Compound  Symmetry  Method  Remark  Bulk modulus [GPa]  experimental value
Ca4Ru2CoIrSn8  Cm  MACE-MPA-0 (machine-learned potential)  -  66  -
RuSrSi2  P21/m  GGA-PBEsol  -  108  -
GaPd4Y5  P4/mmm  GGA-PBEsol  -  93  -
Zn2RuSc2  I4/mmm  GGA-PBEsol  -  105  -
IrMnLiO6  P312  GGA-PBEsol  doubtful  68  -
TiTa2SiC4  P3m1  GGA-PBEsol  -  201  -
ordered YAs0.2Sb0.8  I4/mmm  SevenNet-0 (machine-learned potential)  -  62  -
AlGeP  P3m1  GGA-PBEsol  -  80  -
Sr3Pd6Sn3AsP2  Fmm2  PET-MAD-S 1.6 (machine-learned potential)  -  76  -
In2CuNiPd  P3m1  GGA-PBEsol  -  121  -
AlMg5Ca6  Immm  GGA-PBEsol  -  29  -
AgAuTiMg  F-43m  MACE-MPA-0 (machine-learned potential)  -  95  -
In2CuMn  P4/mmm  SevenNet-0 (machine-learned potential)  -  72  -
Ag2V3  I4/mmm  MACE-MPA-0 (machine-learned potential)  doubtful: it relaxed to a cell whose proportions differ from the given one's by over 8%  109  -
Zn2Ti3O  P4132  HISS  -  162  -
9R-barium metagermanate  -  GGA-PBEsol  -  124  -
Pt4Ni4Ru4TiTa3  Immm  MACE-MPA-0 (machine-learned potential)  -  262  -
Pt2La3Ca  Pmc21  r²SCAN  -  51  -
ordered Sn0.5Ge3.5C  I-4m2  r²SCAN  -  86  -
B2NP  P-4m2  GGA-PBEsol  -  237  -
CdZn3Se2Te2  P3m1  GGA-PBEsol  -  52  -
ordered Hf1.5Zr0.5V2C3N  Pm  PET-OMAD-S (machine-learned potential)  -  257  -
Al2SeSTe  Cc  PET-OMAD-S+D3(BJ) (machine-learned potential)  -  30  -
Ga6Au6NiCo2  R3  PET-OMat-S (machine-learned potential)  -  102  -
BeZnTe2  Pmc21  r²SCAN  -  55  -
Si2AsNO  P21  SevenNet-0 (machine-learned potential)  -  48  -
IrRe3Ta4  Pmmm  r²SCAN  -  296  -
Cu6Au8Ag  R-3  PET-MAD-S 1.6 (machine-learned potential)  -  114  -
ZrCo2Si2  I4/mmm  GGA-PBEsol  -  200  -
YLuSb2O8  C2  r²SCAN  -  162  -
SnLiRbBr3Cl3  P1  SevenNet-l3i5+D3(BJ) (machine-learned potential)  -  12  -
magnesium monosulfide  I-43m  GGA-PBEsol  -  43  MgS (Fm-3m): bulk modulus 78.9 GPa (powder, high-pressure equation of state)